Simulation summary

Sr2Ge in Pnma; PBEsol; volume 32.5 Å³ per atom; vs lab value: volume 33.67 Å³/atom (diffraction)
3C-silicon carbide in F-43m, -0.8% axial strain in the [110] direction; PBEsol on HSE06 bands + SOC; electron mobility at 300 K (mean over directions) 2175 cm²/(V s); electron mobility at 300 K (along the stress) 1867 cm²/(V s); electron mobility at 300 K (across the stress, on average) 2329 cm²/(V s); hole mobility at 300 K (mean over directions) 283.0 cm²/(V s); hole mobility at 300 K (along the stress) 556.0 cm²/(V s); hole mobility at 300 K (across the stress, on average) 146.6 cm²/(V s); vs lab value: unstrained SiC (3C, F-43m): electron mobility 1000 cm²/(V s) (300 K, Hall mobility), hole mobility 0.004 m²/(V s) (300 K)